{"formula": "BaCd2P2", "sg": "P-3m1, trigonal", "xc": "LDA", "atomic volume [Å³/atom]": 24.0}
{"formula": "WSiC2", "sg": "P3m1, trigonal", "xc": "PBEsol", "Debye characteristic temperature from elastic data [K]": 532.1}
{"formula": "LiTaO3", "sg": "Cmcm, orthorhombic", "lab value": "LiTaO3 (R3c): volume = 10.57 Å³/atom (293 K, diffraction)", "xc": "PBEsol", "atomic volume [Å³/atom]": 14.0}
{"formula": "MnSiCO", "sg": "Cm, monoclinic", "case": "(001) biaxial strain, ε = -1.5%", "xc": "PBE", "largest O–ligand distance in the first coordination shell [Å]": 1.765, "lattice strain Δd/d_0 of the (001) planes [%]": 0.678}